Compound, Space group, Case, experiment, Theory, Remark, Result
LaGdCu2O4, C2/m, -, -, SevenNet-0 (machine-learned potential), -, "polycrystalline shear modulus in the Voigt-Reuss-Hill approximation 26.08 GPa; Young's modulus (Voigt–Reuss–Hill average) 72.24 GPa; ν_VRH 0.385; longitudinal acoustic velocity (polycrystalline average) 4.886 km s⁻¹; speed of sound (shear waves, polycrystal) 2.112 km s⁻¹; θD from elastic constants 274.7 K"
NbP, #187, -, -, PBEsol, -, cell volume per atom 16 Å3/atom
Sn2GeSi, #160, +3.6% biaxial strain in the (0001) plane, -, PET-OMat-S (machine-learned potential), -, cell volume per atom 31 Å3/atom
TaNbAs2, #44, "+1% biaxial strain in the (001) plane, other dimensions held", -, LDA (VWN), -, calculated energy gap 0.0 eV
CuAl, #166, -, CuAl (C2/m): volume 14.03 Å³/atom (diffraction), PBEsol, -, cell volume per atom 13 Å3/atom
HfSSe, -, two-dimensional (2D) nanosheet, -, r2SCAN, doubtful, VBM depth below vacuum 5.9 eV
PbSiPAs, R3m, -, -, LDA, doubtful, DOS near EF (about ±0.2 eV) 0.276 states/eV per atom
CSi9, #160, -, -, r2SCAN, -, density ρ 2.419 g/cm3; mean nearest-neighbor separation 2.216 Å; cell parameter a 3.711 Å; c 45.73 Å; avg. NN distance at the C site (4 neighbors) 2.139 Å
Bi7Br3, #12, at 3 GPa, -, PBEsol, -, cell parameter a 15.37 Å; cell length b 5.762 Å; c 7.127 Å; density ρ 9.598 g/cm3; mean nearest-neighbor separation 2.956 Å; smallest first-neighbour distance of bromine 2.791 Å
CdZnI4, -, two-dimensional (2D) nanosheet, -, PBEsol+D3(BJ), doubtful, effective mass of electrons 0.39 m₀
SrZrTe6, -, "two-dimensional (2D) nanosheet, +2.4% biaxial strain in its plane", -, MACE-MPA-0 (machine-learned potential), -, "strain energy Es 11.41 meV per atom; average in-plane stress σ2D (+ tensile, − compressive) 3.036 N/m"
LaScBr4Cl2, #6, +1.5% uniaxial strain along [001], -, r2SCAN, -, maximum distance from La to its first-shell neighbors 3.592 Å; average strain perpendicular to the loading direction -0.332 %
In4Al2N4AsP, #8, -, -, LDA, -, ΔEf -0.4 eV per atom
rhombohedral BiAlO3, #161, -2% biaxial strain in the (0001) plane, -, revPBE, -, calculated energy gap 2.9 eV
ZrSe2, #164, +1% uniaxial strain along [1-100], unstrained ZrSe2 (P-3m1): band gap 1.2 eV, HSE06, "doubtful: the step to a band edge, which was taken from another method's bands, may not hold here", calculated energy gap 0.6 eV
cubic perovskite CsCdF3, -, "+2% biaxial strain in the (001) plane, other dimensions held", -, PBEsol, -, mean nearest-neighbor separation 2.437 Å; smallest first-neighbour distance of cesium 3.183 Å; maximum distance from Cs to its first-shell neighbors 3.215 Å
PtCo2Al6, #71, -, -, PBEsol, -, DOS near EF (about ±0.2 eV) 0.595 states/eV per atom
CdHgSeTe, #156, -, -, PBE, -, ΔEf -0.4 eV per atom
Sr2ZrSnO6, #87, "+1.6% uniaxial strain along [001], other dimensions held", -, PBEsol, -, mean nearest-neighbor separation 2.183 Å; smallest first-neighbour distance of tin 2.062 Å; maximum distance from Sn to its first-shell neighbors 2.095 Å
AgFeSiO4, #62, -, -, r2SCAN, -, magnetic moment 0.0 μB per atom
Cd2Mg3S3Se2, #160, -, -, LDA, -, cell volume per atom 25 Å3/atom
Ca3InCoO6, #167, -, -, PBE+U, -, cell volume per atom 12 Å3/atom
Ge2Si9C, #156, +1.6% biaxial strain in the (0001) plane, -, SevenNet-0 (machine-learned potential), -, strain energy Es 4.225 meV per atom; half-trace of the in-plane stress tensor (compression negative) 2.170 GPa
NbSiC2, #186, -, -, PET-OMat-S (machine-learned potential), -, polycrystalline shear modulus in the Voigt-Reuss-Hill approximation 77.62 GPa; Young's modulus (Voigt–Reuss–Hill average) 204.2 GPa; c11 326.6 GPa; c12 128.4 GPa; c13 86.24 GPa; c33 409.7 GPa